First-principles data

Zr2SnSiO8 (space group Pmmm); GGA-PBEsol; hole effective mass (harmonic mean over directions) 2.194 m_0
Cs4ZnPAs (space group #160); revPBE+D3(BJ); mean atomic volume 45.6 Å³/atom
Ga3AlAs4 (space group #8), +3% [001] uniaxial strain; GGA-PBEsol; theoretical smallest direct gap 0.533 eV; vs experiment: Ga0.75Al0.25As (alloy, F-43m): band gap 1.81 eV (film, 300 K, direct, reflectivity)
Bi4SSeTe4 (space group #12), under 4 GPa pressure; PBE+D3(BJ); unit-cell edge length a 19.18 Å; cell parameter along the b axis 4.174 Å; lattice constant c 7.226 Å; density ρ 8.435 g/cm3; ⟨dNN⟩ 2.975 Å
HfPtS4 (space group #156), same cell size and shape as HfSnS4; r2SCAN+D3(BJ); ⟨dNN⟩ 2.477 Å; Pt-site bond length averaged over the 6 nearest neighbours 2.413 Å
rhombohedral double perovskite Ba2BiSbO6; GGA-PBEsol; theoretical smallest direct gap 2.721 eV
WMo3 (space group #65), -4.5% [010] uniaxial strain; PET-OMAD-S (machine-learned potential); mean atomic volume 15.2 Å³/atom
Lu2GaAlO6 (space group #146); GGA-PBEsol (remark: without LO-TO splitting); highest Γ-point phonon frequency 690 cm-1
lithium orthotitanate (space group #63); GGA-PBEsol; unit-cell edge length a 7.891 Å; cell parameter along the b axis 7.375 Å; lattice constant c 6.109 Å; density ρ 2.608 g/cm3; ⟨dNN⟩ 1.878 Å
hexagonal lanthanum bromide; CHGNet 0.3.0 (machine-learned potential); mean atomic volume 32.4 Å³/atom; vs experiment: volume 30.98 Å³/atom (diffraction)
Sc2CuS3Se (space group #187), +1.5% [11-20] uniaxial strain; GGA-PBEsol; DOS near EF (about ±0.2 eV) 0.436 states/eV per atom; largest single-site spin moment (m_max) 0.000 μB
CaLaLi4Ge4 (space group #12); r²SCAN; theoretical bandgap energy 0.00 eV
hexagonal diamond Sn (space group P63/mmc); PET-OMAD-S (machine-learned potential); mean atomic volume 34.8 Å³/atom; vs experiment: Sn (I41/amd): volume 27.05 Å³/atom (diffraction)
Sr2HfGeO6 (space group #225); PBE0@PBE; theoretical smallest direct gap 6.679 eV
rubidium hydroxide (space group #11); GGA-PBEsol; unit-cell edge length a 4.151 Å; cell parameter along the b axis 4.120 Å; lattice constant c 5.953 Å; density ρ 3.452 g/cm3; ⟨dNN⟩ 1.571 Å; angle β between the conventional lattice vectors a and c 104.4 °; vs experiment: density 3.2 g/cm³ (298 K)
LiLa4MnO8 (space group Cmmm); PBE+U; mean atomic volume 13.5 Å³/atom